Computed values

Q: What does PET-MAD-S 1.6 (machine-learned potential) give for C2GePb3 [I-4m2]?
A: The elastic stiffness constant C44 is 35.23 GPa.

When SiO2 (P42/mnm) at ambient pressure is measured, the optical gap is 8.75 eV (single crystal, 290 K, optical absorption threshold).
Q: What does HSE06+D4 give for low cristobalite (silicon(IV) oxide) (at 3 GPa)?
A: The calculated smallest direct gap is 7.677 eV.

Q: What does PW91 give for NbRu [R-3m]?
A: The density of states N(E) averaged over approximately EF ± 0.2 eV is 1.243 states/eV per atom and the average band velocity magnitude at EF is 4.338 10⁵ m/s.

Q: What does PBE give for Ga2Hg2Mn [Fmmm] (-2.4% biaxial strain in the (001) plane) (remark: not the ground state)?
A: The magnetic moment per atom is 0.21 Bohr magnetons per atom.

Task: estimate the PBE result for BiGaO3 [Pm-3m].
Answer: me* 0.21 m_0

Task: estimate the PBE result for Cr3HfN4 [Pm-3m] (remark: not the ground state).
Answer: density of states N(E) averaged over approximately EF ± 0.2 eV 0.312 states/eV per atom, spin polarization around the Fermi energy 23.14 % and largest on-site spin moment 2.682 Bohr magnetons

Task: estimate the SCAN result for CdSnO2 [P4/nmm] (at 1.5 GPa).
Answer: calculated bandgap 0.00 eV

Task: estimate the PBE result for CN2Zr3 [C2/m] (+3% uniaxial strain along [100], other dimensions held).
Answer: average nearest-neighbor distance ⟨dNN⟩ 2.316 Å, shortest C nearest-neighbour distance 2.302 Å and maximum first-shell bond length around carbon 2.372 Å

Task: estimate the PBEsol result for NbO6Pb2Zr [R3m].
Answer: theoretical density 8.340 g cm⁻³, average nearest-neighbor distance ⟨dNN⟩ 2.131 Å, cell length a 5.776 Å, unit-cell parameter c 14.36 Å and Nb-site bond length averaged over the 6 nearest neighbours 2.011 Å

Task: estimate the PBEsol result for Ba2HfP4Zr [P4mm].
Answer: theoretical density 5.035 g cm⁻³, average nearest-neighbor distance ⟨dNN⟩ 2.622 Å, cell length a 4.861 Å, unit-cell parameter c 9.326 Å and mean radius of the first coordination shell around the phosphorus site 2.520 Å

Task: estimate the GFN1-xTB (tight binding) result for Ge2Si5Sn3 [R3m].
Answer: cell volume per atom 25.4 Å³/atom

Task: estimate the r²SCAN result for In2AlBN4 [Cm].
Answer: formation energy -0.36 eV per atom

Task: estimate the LDA result for AsAuBiBr [R3m] (-1.6% uniaxial strain along [1-100]).
Answer: density of states N(E) averaged over approximately EF ± 0.2 eV 0.128 states/eV per atom

Task: estimate the PBEsol result for Ni3Sn-type InTi3 (remark: doubtful: differences from other cells or methods may come from unequal k-meshes, smearings or other settings).
Answer: minimum optical phonon frequency ω_min at the Γ point (imaginary modes negative) 83.99 cm^-1

Q: What does PET-MAD-S 1.6 (machine-learned potential) give for PbGe2C [P3m1] (remark: doubtful: it includes the strain energy of another functional's geometry)?
A: The formation energy is 0.51 eV per atom.

In experiments on unstrained ZnSe (F-43m), the volume is 22.55 Å³/atom (diffraction).
Task: estimate the PET-OMat-S+D3(BJ) (machine-learned potential) result for zinc-blende ZnSe [F-43m] (-2% biaxial strain in the (001) plane).
Answer: cell volume per atom 22.3 Å³/atom

Task: estimate the rVV10 result for CsCl-type HgLi [Pm-3m].
Answer: calculated bandgap 0.00 eV

Q: What does PBEsol give for CeO (cerium monoxide) [R3m] (at 6 GPa) (remark: not the ground state)?
A: The cell volume per atom is 18.6 Å³/atom.

Q: What does LDA give for BaO7SnTi2 [Imma]?
A: The hole effective mass (harmonic mean over directions) is 0.649 m_0.

Q: What does GFN1-xTB (tight binding) give for 3R-niobium(IV) sulfide?
A: The density of states N(E) averaged over approximately EF ± 0.2 eV is 1.402 states/eV per atom and the average band velocity magnitude at EF is 1.158 10⁵ m/s.

Q: What does PBEsol give for t-zirconium(IV) oxide (remark: doubtful)?
A: The hole effective mass (harmonic mean over directions) is 1.570 m_0.

Q: What does PBEsol give for Ag2PbSnTe4 [I-4] (+1.6% biaxial strain in the (001) plane, other dimensions held)?
A: The average nearest-neighbor distance ⟨dNN⟩ is 2.832 Å, the shortest Te nearest-neighbour distance is 2.777 Å and the maximum first-shell bond length around tellurium is 3.135 Å.

Q: What does HSE06@PBE give for AlBNP [P-6m2] (-2.4% biaxial strain in the (0001) plane, other dimensions held)?
A: The calculated bandgap is 1.08 eV.

In the lab, Fe3Se4 (C2/m) shows a band gap of 0 eV (metallic, no gap).
Task: estimate the HSE06 result for monoclinic Fe3Se4 [C2/m] (no spin).
Answer: calculated bandgap 0.00 eV